First-principles data

GGA-PBEsol gives CsNaPdSi2 (space group P-6m2) a mean atomic volume of 36 A^3/atom. r²SCAN predicts that Sr4Hf3TiO11 (space group Pm) has a mean atomic volume of 14 A^3/atom. GGA-PBEsol gives ZrNbCAs (space group P-3m1) (P-3m1 ordering, 15% unlike pairs) a mean atomic volume of 15 A^3/atom. rVV10 predicts that Tl2Te5 (space group C2/c) has a mean atomic volume of 37 A^3/atom. r2SCAN+rVV10 predicts that C7Cl5N (space group Pc) has a mean atomic volume of 18 A^3/atom. r2SCAN+rVV10 predicts that TaNi2B4 (space group Immm) (at 3 GPa) has a mean atomic volume of 8 A^3/atom. rev-vdW-DF2 predicts that TiZr3S4Se4 (space group P3m1) has a mean atomic volume of 23 A^3/atom. GGA-PBEsol predicts that RbMgNaTe2 (space group I-4m2) has a mean atomic volume of 34 A^3/atom. GGA-PBEsol gives Co6BGa2 (space group P-62m) a mean atomic volume of 11 A^3/atom. r²SCAN predicts that TiIrCoPt (space group F-43m) has a mean atomic volume of 14 A^3/atom. r²SCAN gives Ta2WB6 (space group R-3m) a mean atomic volume of 9 A^3/atom. GGA-PBEsol predicts that niningerite (magnesium monosulfide) has a mean atomic volume of 17 A^3/atom. In the lab, it shows a volume of 17.61 Å³/atom (diffraction).